First-principles data

PBEsol gives tetragonal Ti4VSn3 in #139 a magnetic moment of 0.03 μB per atom.

r2SCAN gives cubic CrRu in #221 a magnetic moment of 1.08 μB per atom.

vdW-DF-cx gives Ag3Ir2Co5 in P3m1 a magnetic moment of 0.80 μB per atom.

PBEsol predicts that orthorhombic Zr2CrMnCo2 in #63 (remark: doubtful) has a magnetic moment of 0.16 μB per atom.

r2SCAN gives orthorhombic YCo2In in #51 a magnetic moment of 0.81 μB per atom.

r2SCAN predicts that tetragonal Co4AgRu5 in #123 (ε_[100] = -2%, uniaxial) (remark: doubtful) has a magnetic moment of 0.70 μB per atom.

LDA (VWN) predicts that tetragonal URuSn5 in #123 has a magnetic moment of 0.33 μB per atom.

MVS gives cubic CuCr5Se8 in #216 a magnetic moment of 1.07 μB per atom.

PBEsol predicts that hexagonal VCu3 in #194 (remark: not the ground state) has a magnetic moment of 0.39 μB per atom.

HSE06 gives hexagonal NpAlGa in #191 (+3.6% (0001) biaxial strain) a magnetic moment of 1.39 μB per atom.

PBEsol predicts that orthorhombic MnZn3Te2Se2 in #35 (constrained to the MnNi3Te2Se2 lattice) has a magnetic moment of 0.62 μB per atom.

LDA (VWN) gives tetragonal Fe2ZrSn2 in #139 a magnetic moment of 0.98 μB per atom.

LDA predicts that monoclinic Ag3RuF7 in #8 has a magnetic moment of 0.18 μB per atom.

PBEsol gives monoclinic NaSr2Fe2N3 in #9 (constrained to the NaBa2Fe2N3 lattice) a magnetic moment of 0.00 μB per atom.

LDA predicts that cubic PuSb in #225 (+2.25% biaxial strain parallel to (001), zero out-of-plane strain) has a magnetic moment of 2.51 μB per atom. As measured, unstrained PuSb (Fm-3m) has a saturation moment per atom of 0.34 μB (single crystal, 5 K, SQUID magnetization).

WC gives cubic MnCo in #221 (ε_[001] = +1.5%, uniaxial) a magnetic moment of 1.99 μB per atom.

MVS predicts that orthorhombic AgCoNi2 in #44 has a magnetic moment of 0.82 μB per atom.

PBEsol predicts that tetragonal CaNiO2 in #123 (at a pressure of 8 GPa) (remark: doubtful) has a magnetic moment of 0.10 μB per atom.

SCAN gives orthorhombic TiTaCr2N4 in #25 (at a pressure of 4.5 GPa) (remark: doubtful) a magnetic moment of 0.48 μB per atom.

r2SCAN+rVV10 predicts that trigonal Ir2CoPdSi2 in #156 (-3% biaxial strain parallel to (0001), zero out-of-plane strain) has a magnetic moment of 0.16 μB per atom.

HSE06 gives MnPbSb2O8 in Cmmm (on the lattice of MnSnSb2O8) a magnetic moment of 0.42 μB per atom.

PBEsol gives tetragonal La2Rh4NiAs3 in #115 a magnetic moment of 0.05 μB per atom.

PBEsol+SOC predicts that rhombohedral Cd2CrAl3O8 in #166 (applied [11-20]–[0001] shear of +3.38%) has a magnetic moment of 0.21 μB per atom.

HISS predicts that trigonal Co4Pd3Ni3 in #156 (ε_[11-20] = +2%, uniaxial) has a magnetic moment of 1.20 μB per atom.

LDA predicts that PtNi2CuCo4 in P4mm has a magnetic moment of 1.03 μB per atom.

r2SCAN+SOC gives CuNiO2 in R-3m a magnetic moment of 0.25 μB per atom.

HSE06 gives trigonal SrRhPdO6 in #149 a magnetic moment of 0.33 μB per atom.

PBEsol gives rhombohedral Ta2Co3Ir in #166 a magnetic moment of 0.24 μB per atom.

PBEsol+SOC gives TaCo7 in Fm-3m a magnetic moment of 1.09 μB per atom.

PBEsol+SOC gives CuCrS2 in P63/mmc a magnetic moment of 0.75 μB per atom.

r2SCAN predicts that tetragonal Co2AuSn in #123 (+2% (100) biaxial strain) has a magnetic moment of 0.81 μB per atom.

rev-vdW-DF2+SOC gives hexagonal Nb2VMn3 in #194 (ferromagnetic alignment) (remark: doubtful) a magnetic moment of 0.13 μB per atom.